Simulation summary

Experiment gives bulk VLaO4 (monoclinic monazite, P21/c) a band gap of 3.4 eV (powder, 300 K, diffuse reflectance). We ran DFT (PBEsol) on a (001)-oriented VLaO$_4$ surface (#88) (slab thickness = 8.9 Å) and found that its calculated band gap is 2.90 eV.
When Ta$_2$Se$_8$ICl (#1) is calculated with rev-vdW-DF2 (remark: doubtful: the gap is so narrow that the bands may be crossed or inverted), the calculated band gap is 0.12 eV.
We ran HSE06 hybrid DFT on a (100) film of SrCa2Zn2 (about 9 Å thick (on the ordered crystal's own axes), with Ba for the outermost Ca) and found that its calculated band gap is 0.00 eV.
We ran HSE06 hybrid DFT on the (100) surface of Cu5GaAl2 (I4/mmm) (6.3 Å film) and found that its calculated band gap is 0.00 eV.
When the (001) surface of NbW6Mo5 (Immm) (13.4 Å film) is calculated with r2SCAN meta-GGA, the calculated band gap is 0.00 eV.
We ran MS1 on a (100)-oriented Ga$_2$IrTi$_5$ surface (#139) (slab thickness = 9.0 Å) and found that its calculated band gap is 0.00 eV.
We ran DFT (PBEsol) on a (10$\bar{1}$0)-oriented Cu$_4$ScLa surface (#191) (slab thickness = 11.0 Å) and found that its calculated band gap is 0.00 eV.
When a (010)-oriented Al$_5$P$_4$Sb surface (#8) (slab thickness = 5.9 Å) is calculated with HSE12s, the calculated band gap is 0.88 eV.
We ran DFT (PBEsol) on Y6MnAs2 (P-62m) and found that its calculated band gap is 0.00 eV.
Experiment gives Ta2AlC (211 MAX phase, P63/mmc) a band gap of 0 eV (a metal, no gap). When Ta2AlC (Cmcm) is calculated with HSE06 hybrid DFT, the calculated band gap is 0.00 eV.
We ran DFT (PBEsol) on pyrite-type GeN2 (Pa-3) and found that its calculated band gap is 2.35 eV.
When Sc$_4$P$_2$SeS (#15) is calculated with HSE06 hybrid DFT, the calculated band gap is 0.00 eV.
We ran optB88-vdW on In$_3$AuCo (#156) and found that its calculated band gap is 0.00 eV.
When the (110) surface of Ta3Nb2Au (P4/mmm) (9.4 Å film) is calculated with r2SCAN meta-GGA, the calculated band gap is 0.00 eV.
When a (010)-oriented PtSeTe surface (#12) (slab thickness = 4.0 Å) is calculated with HSE06 hybrid DFT, the calculated band gap is 0.00 eV.
When a 2D sheet of In$_4$Se$_3$S (#10) (1 ML) is calculated with HSE06+D3, the calculated band gap is 2.42 eV.
When BaZrP2 (R-3m) is calculated with HSE12s, the calculated band gap is 0.00 eV.
When a (001)-oriented Ti$_2$Te$_3$ surface (#12) (slab thickness = 17.3 Å) is calculated with HSE06 hybrid DFT, the calculated band gap is 0.44 eV.
When WZnCd$_2$O$_6$ (#14) is calculated with HSE06 hybrid DFT, the calculated band gap is 4.02 eV.
When InRh$_3$Mg$_2$ (#123) is calculated with MS1, the calculated band gap is 0.00 eV.
We ran rev-vdW-DF2 on IrNb$_2$S$_6$ (#12) and found that its calculated band gap is 0.00 eV.
We ran HSE06 hybrid DFT on the (110) surface of Mg4ZrAg5 (P4/mmm) (6.8 Å film) and found that its calculated band gap is 0.00 eV.
We ran r2SCAN+SOC on a (11$\bar{2}$0)-oriented Sr$_2$AsCl surface (#166) (slab thickness = 8.9 Å) and found that its calculated band gap is 1.34 eV.
We ran HSE06 hybrid DFT on a (110)-oriented CrV$_2$Ti surface (#123) (slab thickness = 4.1 Å) and found that its calculated band gap is 0.00 eV.